According to HISS, Mn₅Ga₂Al in I4/mmm (remark: not the ground state) has a calculated band gap of 0.00 eV.
According to rev-vdW-DF2, tribromoborane (BBr₃) in P6₃/m (at 8 GPa) has a shear modulus (Hill average) of 24.20 GPa, a Young's modulus (Hill average) of 62.43 GPa, an elastic constant C11 of 100.0 GPa, an elastic constant C12 of 31.31 GPa and an elastic constant C13 of 27.32 GPa.
According to rev-vdW-DF2, Pt₃TeS₃Se₂ in P3m1 has a volume of 19.7 Å³ per atom.
According to MACE-MPA-0 (machine-learned potential), MgCu₅S₃Te₃ in P3m1 has a formation energy of -0.22 eV per atom.
According to HSE06 hybrid DFT, CsY₂TlTe₄ in P6̄m2 (+2.4% biaxial strain in the (0001) plane) has a calculated smallest direct gap of 2.611 eV, a hole mass (harmonic mean over directions) of 0.587 m_e, an energy relative to the unstrained cell of 7.144 meV/atom and a mean in-plane stress, positive in tension of 1.271 GPa.
At the r2SCAN meta-GGA level, WC2 in R-3m shows an elastic constant C13 of 265.4 GPa, an elastic constant C33 of 588.6 GPa, an elastic constant C44 of 55.98 GPa, a Poisson's ratio (Hill average) of 0.349, a longitudinal speed of sound in a polycrystal of 6.464 km/s and a transverse speed of sound in a polycrystal of 3.110 km/s.
At the DFT (PBEsol) level, Au2B2S2TeSe in C2 (remark: without LO-TO splitting) shows a highest zone-center phonon of 661 cm⁻¹.
According to DFT (PBEsol), WPd₃ in Pm3̄n (on the lattice of WNi3) has a calculated band gap of 0.00 eV.
At the BLYP level, Zr₂MoGe₆ in C222 shows a density of states within about 0.2 eV of the Fermi level of 0.365 states/eV per atom.
According to rev-vdW-DF2, NbMo₂Se₄Te₂ in P6̄m2 (-0.8% uniaxial strain along [11-20]) has a density of states within about 0.2 eV of the Fermi level of 0.452 states/eV per atom, a spin polarisation near the Fermi level of -7.30 %, a largest spin moment on one atom of 0.202 μB, an energy relative to the unstrained cell of 0.475 meV/atom and a uniaxial stress, positive in tension of -0.559 GPa.
At the r2SCAN meta-GGA level, V₄C₂GaSn in P6̄m2 shows an elastic constant C33 of 301.7 GPa, an elastic constant C44 of 123.5 GPa, a Poisson's ratio (Hill average) of 0.244, a longitudinal speed of sound in a polycrystal of 6.851 km/s, a transverse speed of sound in a polycrystal of 3.988 km/s and an elastic Debye temperature of 566.9 K.
According to HSE06@PBE, orthorhombic lanthanum lutetium oxide (-1.2% biaxial strain in the (100) plane) (remark: doubtful: a single step from semilocal orbitals may not be sound here) has a calculated smallest direct gap of 7.511 eV. Measurements on unstrained LaLuO3 (perovskite, Pnma) find an optical gap of 5.6 eV.
According to PET-OMat-S+D3(BJ) (machine-learned potential), AuS₂I in C222₁ (remark: without LO-TO splitting) has a highest zone-center phonon of 610 cm⁻¹.
At the DFT-LDA level, Cu₂MnSiSSe₃ in Cm shows a magnetic moment of 0.62 μB per atom.
At the r2SCAN meta-GGA level, Be₂HgZnS₄ in Cm shows a formation energy of -0.80 eV per atom.
According to PET-MAD-S 1.6 (machine-learned potential), MgLi₂SnSe₄ in I4̄ has a bulk modulus of 32 GPa.
According to PET-OMat-S (machine-learned potential), Ti₄CrN₄ in I4/m (remark: without LO-TO splitting) has a highest zone-center phonon of 653 cm⁻¹.
According to PET-OMat-S (machine-learned potential), Ga₄Sb₃N in Pm3̄m has a formation energy of 0.51 eV per atom.
At the vdW-DF-cx level, AlB2-type chromium diboride (+1.5% biaxial strain in the (0001) plane) shows a density of states within about 0.2 eV of the Fermi level of 0.841 states/eV per atom, a mean Fermi velocity of 2.800 10⁵ m/s, a spin polarisation near the Fermi level of 46.76 % and a largest spin moment on one atom of 0.363 μB. In the lab, unstrained CrB2 (hexagonal C32 (AlB2-type), P6/mmm) shows an ordered moment of 0.5 μB (single crystal, for Cr, neutron scattering).
At the DFT (PBEsol) level, In₆O₃N₂ in C2/m shows a bulk modulus of 96 GPa.
According to WC, In₄GaP₅ in I4̄ (remark: doubtful: it includes the strain energy of another functional's geometry) has a formation energy of -0.24 eV per atom.
According to DFT (PBEsol), CaCo₂O₃ in Cmmm has a formation energy of -1.47 eV per atom.
At the DFT-LDA level, HfFe₅ in F4̄3m (+1% biaxial strain in the (001) plane) shows a magnetic moment of 1.54 μB per atom.
At the HSEsol level, Ti5Al4 in P63/mcm (on the lattice of Zr5Al4) shows a density of states within about 0.4 eV of the Fermi level of 0.657 states/eV per atom, a spin polarisation near the Fermi level of -8.40 % and a largest spin moment on one atom of 1.024 μB.
According to vdW-DF2, TiSn₂PtSe₈ in P2/m has a shear modulus (Hill average) of 12.45 GPa, a Young's modulus (Hill average) of 32.52 GPa and a Poisson's ratio (Hill average) of 0.305.
According to DFT (PBEsol), Sn₅SiC₄ in Cm (at 16 GPa) has a volume of 14.8 Å³ per atom.
According to SevenNet-0 (machine-learned potential), CoRhAl₆ in R3m has a volume of 15.2 Å³ per atom.
According to DFT (PBEsol), SrCaNI in P-6m2 has a lowest optical phonon at the zone centre (negative if imaginary) of 49.17 cm⁻¹.
According to r2SCAN+D3(BJ), Pt₃SeS₃Te₂ in P3m1 (P3m1 order with 67% unlike pairs) has a density of states within about 0.4 eV of the Fermi level of 0.256 states/eV per atom and an energy relative to the P3m1 order with 33% unlike pairs of -8.966 meV/atom.
At the PET-OMat-S (machine-learned potential) level, In3AlNAs3 in P3m1 (+2.4% biaxial strain in the (0001) plane) shows an energy relative to the unstrained cell of 10.04 meV/atom and a mean in-plane stress, positive in tension of 2.642 GPa.
At the MACE-MPA-0 (machine-learned potential) level, Ag2InGaO4 in P-3m1 shows a volume of 14.0 Å³ per atom.
According to DFT (PBEsol), V₇Ge in I4/mmm has a lattice constant a of 4.192 Å, a lattice constant c of 11.89 Å, a density of 6.823 g/cm³ and a mean distance to the nearest neighbour of 2.547 Å.